| compound | symmetry | system | functional | remark | V/N [Å³/atom] | measured |
|---|---|---|---|---|---|---|
| MgCdTe2 | P-4m2 | - | HSE06 | - | 34.5 | - |
| Ta2VO6 | P42/mnm | +1% biaxial strain in the (001) plane | PBEsol | not the ground state | 11.5 | unstrained Ta2VO6 (P42/mnm): volume 11.05 Å³/atom (diffraction) |
| Pb5GeO8 | P-1 | -2% biaxial strain in the (001) plane | r2SCAN+rVV10 | - | 15.6 | - |
| Zr5Ti3Co2Ag6 | I4mm | at 10 GPa | EAM (force field) | - | 17.0 | - |